DFT results

- La4TeSe3At4 (space group Cm): SCAN+rVV10 cell volume per atom 39.9 Å3/atom
- TiRh$_{2}$NiB (space group P4/mmm): LDA cell volume per atom 12.1 Å3/atom
- HfMnCoGe (space group F-43m): WC cell volume per atom 13.2 Å3/atom
- Cu2AlBS4 (space group I-4): HISS cell volume per atom 16.2 Å3/atom
- Mg$_{2}$PbSnS$_{4}$ (space group Pmm2): r²SCAN+rVV10 cell volume per atom 21.7 Å3/atom
- Sc$_{3}$Pd$_{2}$Al$_{3}$Si (space group P-62m): HSE06 cell volume per atom 17.6 Å3/atom
- NaO (sodium peroxide) (space group Immm): LDA cell volume per atom 12.3 Å3/atom; vs observed: NaO (P-62m): volume 12.40 Å³/atom (diffraction)
- Pb2Si3C3 (space group Pm): MS-B86bl cell volume per atom 16.4 Å3/atom
- In4NPSbAs (space group I-4): PBEsol cell volume per atom 24.9 Å3/atom
- NbMo$_{2}$Se$_{2}$Te$_{4}$ (space group P-6m2): rVV10 cell volume per atom 25.9 Å3/atom
- Rb$_{2}$Ag$_{2}$TiSe$_{4}$ (space group C222): r2SCAN cell volume per atom 29.3 Å3/atom
- TaNb$_{2}$Mo$_{3}$ (space group Cmmm): r2SCAN cell volume per atom 16.7 Å3/atom